Formula, Symmetry, Functional, Result, experimental value
hexagonal In1 La1 Pd2, P6₃/mmc, r2SCAN+rVV10, formation energy -0.84 eV/atom, -
Fe4Pt, I4/m, "r2SCAN+DMFT at 600 K with a fixed double counting, paramagnetic", paramagnet's gap by DMFT 0.0 eV; largest instantaneous local moment along one axis by DMFT 2.53 μB; paramagnet's largest lasting local moment along one axis by DMFT 2.14 μB, -
tetragonal Ge1 In4 S3, I4/mmm, DFT-r2SCAN, theoretical band gap 0.00 eV, -
antiperovskite Fe3RhN, Pm-3m, DFT-r2SCAN, magnetic moment 1.92 μB/atom, "saturation moment per atom 1.66 μB (powder, saturation magnetisation)"